DFT results

[GGA-PBE] TiPtSi (F-43m): calculated E_gap = 0.88 eV
[GGA-PBEsol] L11 silver antimony telluride, (11-20)-oriented surface, 4.3 Å thick film: calculated E_gap = 0.64 eV [lab value: bulk AgSbTe2 (alloy, Fm-3m): band gap 0.38 eV (infrared diffuse reflectance edge)]
[r²SCAN] ordered PtSSe0.5Te0.5 (Cm), (010)-oriented surface, 3.8 Å thick film: calculated E_gap = 0.60 eV
[GGA-PBEsol] ordered PbSe0.5Te0.5 (Pmc21): calculated E_gap = 0.00 eV [lab value: PbSe0.5Te0.5 (alloy, Fm-3m): band gap 0.3 eV (300 K, optical gap)]
[PW91] rock-salt magnesium oxide, (001)-oriented surface, 6.3 Å thick film: calculated E_gap = 3.46 eV [lab value: bulk MgO (magnesia, Fm-3m): band gap 7.8 eV]
[B3LYP] ScGaAl2O6 (R3): calculated E_gap = 7.01 eV
[r²SCAN] AlGa2B3N3P3 (P31m): calculated E_gap = 1.03 eV
[HSE] LaAl3 (lanthanum trialuminide), (0001)-oriented slab, around 9 angstroms thick, outermost aluminum swapped out for gold: calculated E_gap = 0.00 eV
[HSE06@PBE] stishovite (SiO2) (P42/mnm), (001) surface, 5.4 Å film: calculated E_gap = 6.07 eV [lab value: bulk SiO2 (P42/mnm): optical gap 8.75 eV (single crystal, 290 K, optical absorption threshold)]
[LDA] Hf4ZnSn (C2/m), (010)-oriented surface, 7.3 Å thick film: calculated E_gap = 0.00 eV
[HSE06@PBE] LiMgF3 (Cmcm): calculated E_gap = 9.58 eV
[HSE] TiGe2O6 (C2), (001)-oriented surface, 17.6 Å thick film: calculated E_gap = 5.69 eV
[HSE03] 1T-tin diselenide, two-dimensional (2D) nanosheet, 1-layer slab: calculated E_gap = 1.23 eV [lab value: bulk SnSe2 (trigonal, P-3m1): band gap 0.97 eV]
[HSE06@PBE] Au2WS4 (P-42m), two-dimensional (2D) nanosheet, 1-layer slab: calculated E_gap = 1.85 eV
[HSEsol] In2AlP2As (P3m1), (11-20) surface, 8.2 Å film: calculated E_gap = 1.85 eV
[GW (G0W0@PBE)] AlN (F-43m): calculated E_gap = 4.75 eV [lab value: band gap 5.4 eV (zincblende, indirect)]
[GGA-PBE] CdHgZnSe3 (P3m1), (11-20) surface, 4.2 Å film: calculated E_gap = 1.81 eV
[r2SCAN+rVV10] B2 VFe, (110)-oriented surface, 12.0 Å thick film (remark: doubtful): calculated E_gap = 0.00 eV
[vdW-DF-cx] ordered GaAs0.75Sb0.25 (Cm), (010)-oriented surface, 6.1 Å thick film: calculated E_gap = 0.71 eV [lab value: GaAs0.75Sb0.25 (alloy, F-43m): band gap 1.08 eV (film, 300 K, photoemission)]
[revPBE] ordered Ga0.5Al0.5P0.5Sb0.5 (P3m1): calculated E_gap = 0.00 eV
[LDA] Ca2Pt3O8 (R-3m): calculated E_gap = 0.93 eV
[HSE06@PBE] ZrGeO4 (zirconium germanate) (I-4m2): calculated E_gap = 4.34 eV
[HSE06@PBE] Zn3TeO2 (Cmc21): calculated E_gap = 1.17 eV
[rev-vdW-DF2] Janus PtSSe (P3m1), sheet, 3 layers: calculated E_gap = 0.20 eV